C₄H₁₀N₂O₄ (#19), under biaxial strain of -1% in the (001) plane
functional: r2SCAN+D3(BJ)
electron effective mass: 3.19 m₀

Mo₂Al₃ (#139), under 4.5 GPa
functional: HSE06
DOS near EF (about ±0.2 eV): 0.310 states/eV per atom

NaLa2TaO6 (P21/c)
functional: mTASK
remark: doubtful
hole effective mass (harmonic mean over directions): 3.192 m₀

FeNiF₆ (#148), under 4 GPa
functional: SevenNet-0 (machine-learned potential)
average volume per atom: 11.4 Å³/atom

Zn₂Al₂Te₅ (#164)
functional: r2SCAN
remark: doubtful: it includes the strain energy of another functional's geometry
E_form: -0.41 eV atom⁻¹

ErCoAlGa (#36)
functional: PET-OMat-S (machine-learned potential)
B0: 91 GPa

ScInS2 (P63/mmc), -0.5% biaxial strain in the (10-10) plane
functional: r2SCAN+rVV10+SOC
electron effective mass: 0.41 m₀

FePt₂Ga (#123)
functional: HSE06
remark: doubtful: it includes the strain energy of another functional's geometry
E_form: -0.61 eV atom⁻¹

Ti₄VN₄ (#87)
functional: r2SCAN
B0: 252 GPa

Ti5W3C2N2 (C2)
functional: AM05
DOS near EF (about ±0.4 eV): 0.601 states/eV per atom

sodium ferrite (#13)
functional: HSE06
largest single-site spin moment (m_max): 4.154 μB
experiment: NaFeO2 (β, Pna21): ordered moment = 4.2 μB (for Fe, 290 K)

Ca2PbBr6 (P-31m)
functional: PET-OMat-S+D3(BJ) (machine-learned potential)
G_Hill: 7.84 GPa
polycrystalline Young's modulus (Hill): 20.06 GPa
elastic constant C11: 36.85 GPa
elastic constant C12: 10.77 GPa
elastic constant C13: 8.61 GPa
elastic constant C33: 16.75 GPa

Pt₂VMo₂Se₁₀ (#164)
functional: rVV10
E_form: -0.36 eV atom⁻¹

TiMoGe (#62), under 5 GPa
functional: r2SCAN
DOS near EF (about ±0.4 eV): 0.486 states/eV per atom

UFeS₃ (#63), +0.8% uniaxial deformation along [001]
functional: OFR2
magnetic moment per atom: 0.40 μB/atom

C8H6Se2 (P21/c), at 4 GPa
functional: LDA
hole effective mass (harmonic mean over directions): 1.337 m₀

Ti₂Ag (#139)
functional: r2SCAN+SOC
DOS near EF (about ±0.2 eV): 0.603 states/eV per atom

Zn4S2SeTe (Pm)
functional: HISS
theoretical minimum direct band gap: 2.038 eV

CsBaP (P4/nmm)
functional: r2SCAN
elastic constant C33: 30.39 GPa
elastic constant C44: 2.25 GPa
polycrystalline Poisson's ratio ν (Hill average): 0.345

Sm3S4 (I-43d)
functional: PBEsol
average volume per atom: 21.1 Å³/atom
experiment: volume = 22.27 Å³/atom (diffraction)

Pb₄Hg₄Se₂Te₃S₃ (#6)
functional: r2SCAN
E_form: -0.32 eV atom⁻¹

Mg₂Al₂CdS₆ (#12)
functional: RS-DDH
theoretical minimum direct band gap: 2.883 eV

RbCrVCl6 (P-31c)
functional: PBEsol+DMFT
largest local d moment surviving at long times in the paramagnet: 3.002 μB
highest instantaneous on-site magnetic moment of the d electrons: 3.125 μB

K₂TeCl₄Br₂ (#139)
functional: HSE06
theoretical minimum direct band gap: 3.291 eV